Calculated properties

formula	space group	system	method	remark	result	expt.
HfSnPt2S8	P2/m	-	r2SCAN+rVV10	doubtful: the gap is so narrow that the bands may be crossed or inverted	theoretical smallest direct gap 0.961 eV	-
HfOBr2	R3m	at 0.5 GPa	optB88-vdW	-	theoretical smallest direct gap 2.402 eV	-
SrZnTi2N4	P4mm	-	WC	-	theoretical smallest direct gap 0.426 eV	-
Ag4CdHgSn2S4Se4	P1	at 2 GPa	r2SCAN-L	-	theoretical smallest direct gap 0.197 eV	-
GaAl2PAs2	Imm2	-2% biaxial strain in the (100) plane	GW (G0W0@PBEsol)	-	theoretical smallest direct gap 2.300 eV	-
HfSn2S4Se2	Cm	-	LDA	-	theoretical smallest direct gap 0.942 eV	-
Sc6WO12	R-3	+2% uniaxial strain along [1-100], other dimensions held	TASK	-	theoretical smallest direct gap 4.225 eV	-
CsH (caesium hydride)	Pm-3m	+1% biaxial strain in the (111) plane	HSE06	-	theoretical smallest direct gap 3.590 eV	CsH (Fm-3m): band gap = 4.4 eV (at zero pressure)
Ga7AlTeSe7	P3m1	-	DD-RSH-CAM	-	theoretical smallest direct gap 1.772 eV	-
HgTeSe2	C2/m	-	vdW-DF3-opt2	-	theoretical smallest direct gap 0.583 eV	-
post-perovskite magnesium metasilicate	-	-	HSE06	-	theoretical smallest direct gap 7.036 eV; median energy of the optical transitions 15.54 eV	MgSiO3 (enstatite, Pbca): band gap = 8.8 eV (300 K, normal-incidence specular reflectance)
MgGe2O5	Cmcm	-	r²SCAN	-	theoretical smallest direct gap 3.325 eV	-
CaCd2P2	P-3m1	-1% biaxial strain in the (0001) plane	LDA	-	theoretical smallest direct gap 0.874 eV	unstrained CaCd2P2 (P-3m1): band gap = 1.58 eV (powder, photoluminescence)
Sb2O3 (antimony sesquioxide)	R-3c	-	LDA	-	theoretical smallest direct gap 2.387 eV	Sb2O3 (orthorhombic, Pccn): optical gap = 3.3 eV
CdHgZn2S4	I-42m	+2% uniaxial strain along [001]	BLYP	-	theoretical smallest direct gap 0.902 eV	-
LaAgSbF	P4/nmm	-	HSE06	-	theoretical smallest direct gap 0.268 eV	-
C3I3N3	R-3c	at 1.5 GPa	r2SCAN+rVV10	-	theoretical smallest direct gap 2.590 eV	-
Sn6H16O4P2	P-1	-	HSE06+D3(BJ)	-	theoretical smallest direct gap 3.107 eV; hole mass (harmonic mean over directions) 1.410 m_e	-
Ga3AlNP3	Pmm2	on the lattice of Ga3AlNAs3	PBEsol	-	theoretical smallest direct gap 0.413 eV	-
KAlSe2	I4/mcm	-2.4% biaxial strain in the (001) plane	PBEsol	-	theoretical smallest direct gap 2.887 eV	-
wurtzstannite Cu2HgGeS4	-	-	BEEF-vdW	-	theoretical smallest direct gap 0.234 eV	band gap = 1.6 eV (high-temperature orthorhombic)
wurtzite zinc monosulfide	-	+3% biaxial strain in the (11-20) plane, other dimensions held	HSE06	-	theoretical smallest direct gap 2.988 eV	unstrained ZnS (2H, P63mc): band gap = 3.91 eV (2 K, gap at Gamma)
β-BaHfP2O8	-	-	HSE06	-	theoretical smallest direct gap 6.388 eV; median energy of the optical transitions 13.30 eV	-
BaCu4Se3	Cmcm	+1.5% biaxial strain in the (100) plane	HSE06	-	theoretical smallest direct gap 0.768 eV	-
InYAl2N4	P3m1	-	M06-2X	-	theoretical smallest direct gap 5.181 eV	-
8H-SiC	P63mc	-2.4% biaxial strain in the (11-20) plane, other dimensions held	HSE06	-	theoretical smallest direct gap 3.844 eV; hole mass (harmonic mean over directions) 0.561 m_e; energy relative to the unstrained cell 23.66 meV/atom; mean in-plane stress, positive in tension -15.99 GPa	unstrained SiC (3C, F-43m): smallest direct gap = 6.0 eV (298 K); unstrained SiC (6H, P63mc): hole mass = 1 m_e
In2TiF6	P-3m1	-	HSE06	-	theoretical smallest direct gap 4.026 eV	-
C6H6Al2F2O4	P-1	-	ωB97X	-	theoretical smallest direct gap 9.713 eV	-
As2SeTe2	R-3m	-	HSE06	-	theoretical smallest direct gap 0.871 eV	-
BaZrN2	P4/nmm	+3% uniaxial strain along [001], other dimensions held	HSE06	-	theoretical smallest direct gap 2.189 eV; hole mass (harmonic mean over directions) 0.539 m_e; energy relative to the unstrained cell 6.025 meV/atom; uniaxial stress, positive in tension 3.579 GPa	unstrained BaZrN2 (P4/nmm): smallest direct gap = 1.99 eV (298 K, diffuse reflectance)
Cs2ThI6	Fm-3m	-	HSE06	-	theoretical smallest direct gap 3.846 eV	-
carbon dioxide-III	Cmce	at 2 GPa	PBEsol+D3(BJ)	-	theoretical smallest direct gap 7.266 eV	-